compound, space group, system, method, remark, result, expt.
monoclinic Ge2 Li4 N6 Sr3, C2/m, -, DFT (r2SCAN), -, formation enthalpy -0.7 eV atom⁻¹, -
Fe5Al4Si, P4/mmm, (103) surface, DFT (r2SCAN), -, surface energy σ 1.9 J/m2, -
orthorhombic scandium sulfide (Sc3S), Cmcm, -, DFT (r2SCAN), -, rigidity modulus 50 GPa; elastic modulus 122 GPa, -
NaFe2GeN, Cmcm, -, r2SCAN+DMFT at 600 K with a fixed double counting, -, "minimum of the magnetic-ion character at the VBM and at the CBM (DMFT, 0 if gapless or if the gap is set by a wide band) 0.00 %", -
MgGeO3 ilmenite, -, -, AFQMC on the volume (with the RPA's size correction), -, V_0 (AFQMC) 9.72 Å³ per atom; ΔV/V (AFQMC − DFT) 0.2 %; B_AFQMC 186 GPa, "volume 9.67 Å³/atom (diffraction), bulk modulus 187 GPa (ilmenite, cubic-anvil XRD)"
Nb6PdPt, Pm-3, -, r2SCAN+Gutzwiller, -, ratio of the Gutzwiller effective mass to the band mass 1.04; RMS local magnetic moment along one axis on the most magnetic site (Gutzwiller approximation) 1.694 μ_B, -
Mn6Si2B, P-62m, -, DFT (r2SCAN), -, ρ_calc 6.12 g/cc; decomposition energy ΔE_d (compound minus competing phases) 38 meV/atom; energy of cohesion 4.19 eV atom⁻¹; density of states at the Fermi level 0.44 per eV per atom, -
rhombohedral K-Au-Bi compound K3Au3Bi2, R-3m, -, r2SCAN+rVV10, -, total magnetic moment per atom 0.0 μB/atom, -
NiAsO3, P1, -, r2SCAN+U, -, maximum local magnetic moment 1.71 μ_B; J_s 0.00 T; E(lowest non-FM order) − E(FM) -8 meV per magnetic atom, -
orthorhombic praseodymium palladium silicide (PrPd2Si), Pnma, -, DFT (r2SCAN), -, bulk modulus 122 GPa, -
hexagonal barium aluminum oxide (BaAl2O4), P6322, -, hybrid DFT (HSE06), -, computed direct gap E_g^dir 5.81 eV, "BaAl2O4 (P63): optical gap 6.5 eV (roughly, at 10 K, by ultraviolet excitation spectroscopy, on a powder)"
hexagonal Cr-Ru compound CrRu, P63/mmc, -, DFT (r2SCAN), -, bulk modulus 296 GPa, -
monoclinic calcium copper silicide (Ca2Cu2Si), C2/c, -, DFT (r2SCAN), -, ρ_calc 4.01 g/cc; decomposition energy ΔE_d (compound minus competing phases) 27 meV/atom; energy of cohesion 3.65 eV atom⁻¹; density of states at the Fermi level 0.25 per eV per atom, -
rhombohedral manganese cobalt gallium silicide (Mn4Co8GaSi3), R-3m, -, DFT (r2SCAN), -, formation enthalpy -0.4 eV atom⁻¹, -
rhombohedral As2 O8 Sr3, R-3m, -, AFQMC on cohesion (with the RPA's size correction), -, atomisation energy per atom calculated with AFQMC 5.127 eV atom⁻¹; relative correlation contribution to the cohesive energy 41 %, -
tetragonal Pr-Mn-Al compound PrMn4Al8, I4/mmm, -, DFT (r2SCAN), 4f moments left out, total magnetic moment per atom 0.0 μB/atom, -
Co2NbGa, Fm-3m, -, DFT (r2SCAN), -, computed band gap E_g 0.0 eV, -
orthorhombic cobalt germanide (Co2Ge), Pnma, -, DFT (r2SCAN), -, formation enthalpy 0.0 eV atom⁻¹, -
Ru2FeSi, Fm-3m, -, DFT (r2SCAN), -, rigidity modulus 137 GPa; elastic modulus 352 GPa, -
η-carbide Mo4Co2C, -, -, DFT (r2SCAN), -, maximum local magnetic moment 1.04 μ_B; J_s 0.24 T; modulus of the electron spin polarization P(E_F) 35 %; E(lowest non-FM order) − E(FM) 23 meV per magnetic atom, -
GeSb3Se6, R3, -, optB86b-vdW, -, volume per atom 29 Å³ per atom, -
cubic potassium vanadium nitride (KVN2), Fd-3m, -, DFT (r2SCAN), -, formation enthalpy -0.9 eV atom⁻¹, -
Lu2Sn2O7, Fd-3m, "gap: G0W0, wavelength: 589, thickness: 500", "r2SCAN with independent particles and G0W0's gap, at long wavelengths", -, independent-particle refractive index in the long-wavelength limit 1.93; zero-frequency birefringence at the independent-particle level 0.000, -
LiSrAs, Pnma, (101) surface, DFT (r2SCAN), -, surface energy σ 0.8 J/m2, -